First-principles data

crystal & space group & case & experiment & theory & remark & volume [Å³ per atom] \\
\hline
ScTiZr6 & P-6m2, #187 & - & - & MACE-MPA-0 (machine-learned potential) & - & 22.5 \\
CaPb2Se3 & I4/mmm, #139 & - & - & LDA & - & 27.1 \\
CrPt2Cd & P4/mmm, #123 & +1.2% uniaxial strain along [110] & - & PBEsol & - & 15.1 \\
ZrWS3Se & Pm, #6 & +4.5% uniaxial strain along [001] & - & GFN1-xTB (tight binding) & doubtful: it relaxed to a cell whose proportions differ from the given one's by over 8% & 20.3 \\
Mg2PdAl & P4/mmm, #123 & -3.6% uniaxial strain along [100] & - & mBEEF & - & 16.6 \\
Ag4Pb & C2/m, #12 & - & - & MS-PBEl & doubtful: the cells may differ in a second way, such as a distortion that only some of them made, so their differences needn't come from the stated change & 19.4 \\
VNi8 & I4/mmm, #139 & - & - & r2SCAN & - & 10.6 \\
Al3B2Sb5 & I-4m2, #119 & - & - & HSE06 & - & 24.4 \\
1T-Li2NiO2 & - & spins parallel & Li2NiO2 (Immm): volume 9.39 Å³/atom (diffraction) & PBEsol & - & 8.2 \\
HfZr2S4Se2 & P-3m1, #164 & - & - & MACE-MPA-0+D3(BJ) (machine-learned potential) & - & 22.7 \\
MoCo2Cu & I4/mmm, #139 & - & - & MACE-MPA-0 (machine-learned potential) & - & 11.9 \\
PbWS2Se2 & P-3m1, #164 & - & - & rev-vdW-DF2 & - & 22.2 \\
Ni4Cu3 & I4/mmm, #139 & +1.5% biaxial strain in the (001) plane & - & PBEsol & - & 10.8 \\
D023 MnPd3 & - & - & volume 14.83 Å³/atom (diffraction) & r2SCAN & not the ground state & 14.9 \\
ScV2Ga4 & I4/mmm & at 8 GPa & - & r2SCAN & - & 14.5 \\
NiCuGaAl & F-43m, #216 & - & - & N12 & - & 12.2 \\
BaLaS2F & P4/nmm, #129 & - & - & r2SCAN & - & 26.1 \\
C2F6Br5SeTa & Cmc21, #36 & - & - & PET-MAD-S 1.6+D3(BJ) (machine-learned potential) & - & 23.3 \\
SnH3Cl & Cmc21, #36 & - & - & r²SCAN+D3(BJ) & - & 17.9 \\
Rb4TlH5 & R-3m, #166 & - & - & HSE06 & - & 25.7 \\
Li2CdGeS3Se & Cm, #8 & - & - & HSE06 & - & 22.0 \\
Nb4Co3Ni3Ga2 & Pm, #6 & - & - & PET-OMat-S (machine-learned potential) & - & 13.4 \\
Sm2Ni2In & Cmmm, #65 & - & - & MACE-MPA-0 (machine-learned potential) & - & 21.7 \\
Al2SeSCl2 & Pm, #6 & - & - & r²SCAN+D3(BJ) & - & 24.4 \\